Simulation summary

## tetragonal W$_2$Se$_5$O (space group I4/mmm)
HSE06 results
mean atomic volume: 25.9 A^3/atom

## rhombohedral YZrFeAl$_3$ (space group R3m)
PBEsol results
mean atomic volume: 17.5 A^3/atom

## tetragonal Ba$_2$SSe (space group P4/mmm)
LDA results
mean atomic volume: 32.6 A^3/atom

## trigonal B$_3$P$_2$Sb (space group P3m1), (0001) in-plane biaxial strain of -0.75%
AM05 results
mean atomic volume: 13.4 A^3/atom

## tetragonal Na$_2$SrSbF (space group P4/mmm)
PET-MAD-S 1.6 (machine-learned potential) results
mean atomic volume: 23.0 A^3/atom

## rhombohedral Ga$_4$B$_3$P$_7$ (space group R3m)
r2SCAN results
mean atomic volume: 16.5 A^3/atom

## trigonal SrBi$_2$O$_6$ (space group P$\bar{3}$1m), under an applied pressure of 6 GPa
r2SCAN results
mean atomic volume: 14.9 A^3/atom
experimental value: SrBi2O6 (P-31m) at ambient pressure: volume = 15.77 Å³/atom (diffraction)

## rhombohedral Ga$_2$Sc$_2$AlN$_5$ (space group R3m), under an applied pressure of 9 GPa
PBEsol results
mean atomic volume: 9.5 A^3/atom

## monoclinic Al$_3$BNP$_3$ (space group Cm), under an applied pressure of 4 GPa
HSE06 results
mean atomic volume: 15.0 A^3/atom

## rhombohedral CaGeF$_6$ (space group R$\bar{3}$)
HSEsol+SOC results
mean atomic volume: 15.5 A^3/atom

## hexagonal Ti$_2$MoAlC$_2$ (space group P6$_3$mc)
rev-vdW-DF2 results
mean atomic volume: 12.3 A^3/atom

## tetragonal TaAsO$_5$ (space group P4/nmm)
MACE-MPA-0 (machine-learned potential) results
mean atomic volume: 13.4 A^3/atom